Calculated properties

tetragonal AuBr (space group I41/amd, No. 141) (at 6 GPa) was studied in PBE+D3, where its calculated direct gap E_g,dir equals 1.188 eV. Within revTPSS, δ-TiN (+5.4% [110]/[001] shear strain) is found to have a near-Fermi-level density of states (DOS, window half-width ≈ 0.2 eV) of 0.411 states/eV per atom, an average band velocity magnitude at E_F of 7.133 10⁵ m/s, a strain energy E_s of 13.36 meV per atom and a σ_shear of 8.389 GPa. Within TPSS, cubic Ba2BiTaO6 (space group Fm-3m, No. 225) is found to have a calculated energy gap of 2.6 eV. When Ba2BiTaO6 (R-3) is measured, the band gap is 3.2 eV (film, 40 nm, optical absorption). rhombohedral Cr6PAs5 (space group R32, No. 155) was studied in PBEsol, where its cell volume per atom equals 15 Å³/atom. Within PBE, B3 CaS (remark: without LO-TO splitting) is found to have a highest phonon wavenumber at q = 0 (without LO–TO splitting) of 255 cm-1. Experiment gives CaS (Fm-3m) a highest zone-centre phonon of 232 cm⁻¹ (infrared spectroscopy). monoclinic Ir2GeSi (space group P21, No. 4) was studied in PET-OMat-S (machine-learned potential), where its G_Hill equals 66.74 GPa, its polycrystalline Young's modulus (Hill) equals 181.1 GPa, its Poisson's ratio ν_H in the Hill approximation equals 0.356, its polycrystalline longitudinal sound velocity equals 4.612 km s⁻¹, its aggregate shear-wave velocity V_S equals 2.178 km s⁻¹ and its θ_D from elastic constants equals 300.5 K. cubic K2TeCl6 (space group Fm-3m, No. 225) (at 1 GPa) was studied in PET-OMat-S (machine-learned potential), where its cell volume per atom equals 29 Å³/atom. When K2TeCl6 (Fm-3m) at ambient pressure is measured, the volume is 28.96 Å³/atom (diffraction). cubic BaFCl (space group F-43m, No. 216) was studied in LDA (remark: without LO-TO splitting), where its highest phonon wavenumber at q = 0 (without LO–TO splitting) equals 219 cm-1. monoclinic In2GaAlN4 (space group Pm, No. 6) was studied in PBE, where its harmonic mean of the directional hole effective masses equals 0.263 m_e. ferroelectric orthorhombic HfO2 was studied in optB86b-vdW, where its calculated energy gap equals 4.4 eV. As measured, HfO2 (amorphous) has a band gap of 5.7 eV (electron energy loss spectroscopy). cubic Mg3ZnO4 (space group Pm-3m, No. 221) was studied in PBE, where its cell volume per atom equals 10 Å³/atom. Within PBEsol, monoclinic RbMg4LaAs4 (space group P2/m, No. 10) is found to have a mean distance between the lanthanum site and the 6 closest atoms of 3.136 Å. hexagonal TcN (space group P63/mmc, No. 194) was studied in WC, where its near-Fermi-level density of states (DOS, window half-width ≈ 0.2 eV) equals 0.640 states/eV per atom and its average band velocity magnitude at E_F equals 5.477 10⁵ m/s. Within PBEsol, CuAu-I ordered InGaAs2 (space group P-4m2) is found to have a G_Hill of 32.44 GPa, a polycrystalline Young's modulus (Hill) of 82.71 GPa, an energy relative to the P3m1 phase of -18.56 meV per atom, a Poisson's ratio ν_H in the Hill approximation of 0.275, a calculated Vickers hardness (empirical relation) of 4.898 GPa and a polycrystalline longitudinal sound velocity of 4.369 km s⁻¹. tetragonal Zr2Ag (space group I4/mmm, No. 139) (+1% uniaxial strain parallel to [100]) was studied in MEAM (force field), where its cell volume per atom equals 21 Å³/atom. Measurements on unstrained Zr2Ag (I4/mmm) find a volume of 21.08 Å³/atom (diffraction). 3R-MoS2 (space group R3m, No. 160) was studied in GW (G0W0@PBE), where its calculated energy gap equals 1.1 eV. cubic K4SnTe4 (space group P-43m, No. 215) was studied in PW91 (remark: doubtful), where its harmonic mean of the directional hole effective masses equals 3.718 m_e. PbGe (space group P63mc) was studied in rVV10, where its cell volume per atom equals 35 Å³/atom. Within PBE, hexagonal Ti6IrPd (space group P-6m2, No. 187) is found to have a cell volume per atom of 16 Å³/atom. Within PBE, tetragonal NaLaTi2O6 (space group P4/mmm, No. 123) is found to have a cell volume per atom of 12 Å³/atom. orthorhombic tridymite (SiO2) (space group C2221, No. 20) (+1.12% [001]/[010] shear strain) was studied in MACE-MPA-0 (machine-learned potential), where its strain energy E_s equals 0.230 meV per atom and its σ_shear equals 0.415 GPa. Within r2SCAN, CsCl-type CoAl (+1% equibiaxial strain in (110)) is found to have a calculated energy gap of 0.0 eV. In the lab, unstrained CoAl (Pm-3m) shows a band gap of 0 eV (metallic, no gap). Within PBEsol, hexagonal-diamond Ge (space group P63/mmc, No. 194) (+3.6% (0001) biaxial strain, out-of-plane dimension fixed) is found to have a strain energy E_s of 29.30 meV per atom and an avg. in-plane stress (+ = tension) of 5.319 GPa. monoclinic Sn2SSe3 (space group P2/m, No. 10) (+2.4% equibiaxial strain in (001)) was studied in PBE+D3(BJ), where its largest Se–ligand distance in the first coordination shell equals 2.747 Å and its (001) out-of-plane strain equals -2.932 %. Within PBE, tetragonal TiO2 (space group P42/nmc, No. 137) (in the unit cell of HfO2) is found to have a calculated energy gap of 1.7 eV. As measured, unstrained TiO2 (phase not stated) has a band gap of 3.05 eV (at T above 800 K). orthorhombic InAlAsP (space group Pmn21, No. 31) (in the unit cell of InGaAsP) was studied in PBEsol, where its incompressibility equals 71 GPa. orthorhombic LaAlO3 (space group Imma, No. 74) was studied in PBE, where its energy relative to the R-3c phase equals -0.02 meV per atom. Within GFN1-xTB (tight binding), hexagonal B2NAs (space group P-6m2, No. 187) (remark: doubtful: it relaxed to a cell whose proportions differ from the given one's by over 8%; without LO-TO splitting) is found to have a highest phonon wavenumber at q = 0 (without LO–TO splitting) of 1297 cm-1. Within PBEsol, cubic K2WAuF6 (space group Fm-3m, No. 225) (remark: doubtful: a missing or small moment may come from starting with too little spin, or none) is found to have a ΔE_f of -1.9 eV per atom. trigonal Ba2OTe (space group P3m1, No. 156) was studied in MACE-MPA-0 (machine-learned potential), where its cell volume per atom equals 40 Å³/atom. As measured, Ba2OTe (P4/nmm) has a volume of 31.49 Å³/atom (200 K, diffraction). Within r2SCAN, trigonal Nb2SnO6 (space group P-3m1, No. 164) (remark: doubtful) is found to have a m_e* of 1.36 m_e. Within GFN1-xTB (tight binding), tetragonal SnGe (space group I-4m2, No. 119) (-1% uniaxial strain parallel to [110]) is found to have a strain energy E_s of 0.775 meV per atom and an applied uniaxial stress (σ > 0 for tension) of -1.218 GPa.